| Compound | Space group | Case | Functional | Result | expt. |
|---|---|---|---|---|---|
| AlF3 | I-42d | - | r²SCAN | ρ_calc 3.58 g/cc; energy above the convex hull of competing phases 83 meV per atom; cohesive energy E_c 5.34 eV/atom | AlF3 (R-3c): cohesive energy 2067.5 kJ/mol (298.15 K, enthalpy of atomisation at 298 K); AlF3 (trigonal, R-3c): density 3.1 g/cm³ |
| quadruple perovskite CaCu3Mn4O12 | - | - | a Pourbaix diagram (r2SCAN, with tabulated energies of ions and oxides) | maximum fraction of atoms other than O and H dissolved or released as gas at pH 14 between 0.6 and 1.5 V 100 %; volume ratio of oxygen-containing solid products to the parent phase at its least stable potential between 0.6 and 1.5 V at pH 14 0.0; highest energy above the Pourbaix hull at pH 14 for potentials from 0.6 to 1.5 V 0.12 eV/atom | - |
| KScBr4 | C2/c | - | r²SCAN | formation energy -1.97 eV/atom | - |
| NaAlH4 | Cmcm | - | GGA-PBE | bulk modulus K 9 GPa | - |
| Mg2BeP2 | P3m1 | - | LAK | volume per atom 17.6 A^3/atom | - |
| BaZnBiAs | I4/mmm | no spin | r²SCAN | ρ_calc 7.04 g/cc; cohesive energy E_c 2.95 eV/atom; DOS at the Fermi level 0.115 per eV per atom | - |
| La2O2(CN2) | Fmmm | - | r²SCAN | net magnetic moment μ 0.00 μB per atom | - |
| CoFeO2(OH)2 | Pm | - | r²SCAN | formation energy -1.31 eV/atom | - |
| ZnGe5As2 | P2 | - | r2SCAN+rVV10 | formation energy -0.09 eV/atom | - |
| orthorhombic CrAs | - | - | GGA-PBE | ρ_calc 6.80 g/cc; energy above the convex hull of competing phases -28 meV per atom; cohesive energy E_c 3.75 eV/atom; DOS at the Fermi level 0.42 per eV per atom | density 6.81 g/cm³ (B31 (MnP type)) |
| BaFe(CO3)2 | R-3 | - | r²SCAN | ρ_calc 4.17 g/cc; energy above the convex hull of competing phases 28 meV per atom; cohesive energy E_c 5.82 eV/atom | - |
| Na2Sr2AsCl3 | R-3m | - | r2SCAN+rVV10 | net magnetic moment μ 0.00 μB per atom | - |
| BaSrCo2O5 | P4/mbm | transition: Néel | r2SCAN+U fit to orders | Curie–Weiss temperature Θ_CW from exchange parameters fitted to magnetic orderings -1042 K; spin-wave bandwidth from exchange constants fitted to magnetic orderings 124 meV; spin-wave velocity (total-energy mapping) 39.1 km s⁻¹ | - |
| SrAlGe | P-6m2 | - | r²SCAN | net magnetic moment μ 0.00 μB per atom | - |
| Zr2O3Se | P2_1/m | - | r²SCAN | ρ_calc 5.76 g/cc; energy above the convex hull of competing phases 56 meV per atom; cohesive energy E_c 6.88 eV/atom | - |
| FeNbV2O8 | Imm2 | double counting: following, kelvin: 600 | PBEsol+DMFT at 600 K, paramagnetic | PM-phase electronic gap within DMFT 0.3 eV; largest PM-state long-lived site magnetic moment along one axis calculated with DMFT 4.6 μB; max. local √⟨m_z²⟩ (DMFT) 4.67 μB | - |
| V2Ru4SiAs | P4/mmm | - | r²SCAN | modulus of rigidity 123 GPa; modulus of elasticity 317 GPa | - |
| Na2Zn2Si2O7 | C2 | - | r²SCAN | volume per atom 12.7 A^3/atom | - |
| Ba8Sr4Au3 | P-3m1 | - | r²SCAN | net magnetic moment μ 0.12 μB per atom | - |
| Cd2SiO4 | I-42d | - | GGA-PBE | net magnetic moment μ 0.00 μB per atom | - |
| Sr2FeSiO6 | Fm-3m | - | PBE+U | net magnetic moment μ 0.60 μB per atom | - |
| KPt4Ge | Cmcm | - | r²SCAN | formation energy -0.34 eV/atom | - |
| Rb2CoCrO4 | I-4 | - | r²SCAN | ρ_calc 4.44 g/cc; cohesive energy E_c 4.43 eV/atom | - |
| TiNiAs | Pnma | - | GGA-PBEsol | formation energy -0.85 eV/atom | - |
| LuPt2Sn | P6_3/mmc | - | r²SCAN | bulk modulus K 150 GPa | - |
| CaMn2O4 | I41/amd | - | r2SCAN+U | net magnetic moment μ 0.00 μB per atom | - |
| Sr2CrMoO6 | I4/mmm | - | r²SCAN | largest local moment 2.21 μB; saturation magnetic polarisation J_s 0.19 T; absolute DOS spin polarization at E_F 100 %; ferromagnetic stabilization energy relative to the lowest competing magnetic order 56 meV per magnetic atom | - |
| CaNi2AlO6 | Ama2 | - | r2SCAN+rVV10 | volume per atom 11.2 A^3/atom | - |
| Cu2FeVO4 | P2_1/m | transition: Néel | r2SCAN+U fit to orders | Néel temperature in the mean-field approximation from a fit to the energies of magnetic configurations 147 K; Curie–Weiss temperature Θ_CW from exchange parameters fitted to magnetic orderings -74 K; spin-wave bandwidth from exchange constants fitted to magnetic orderings 44 meV; spin-wave velocity (total-energy mapping) 4.1 km s⁻¹ | - |
| RbCr2SbO6 | Cmcm | - | r2SCAN+U | ρ_calc 4.23 g/cc; energy above the convex hull of competing phases -10 meV per atom | - |
| Cs2ThI6 | Fm-3m | - | r2SCAN+rVV10 | ρ_calc 4.91 g/cc; energy above the convex hull of competing phases -60 meV per atom; cohesive energy E_c 3.49 eV/atom | - |
| MoOsIr | Ama2 | - | r²SCAN | modulus of rigidity 203 GPa; modulus of elasticity 513 GPa | - |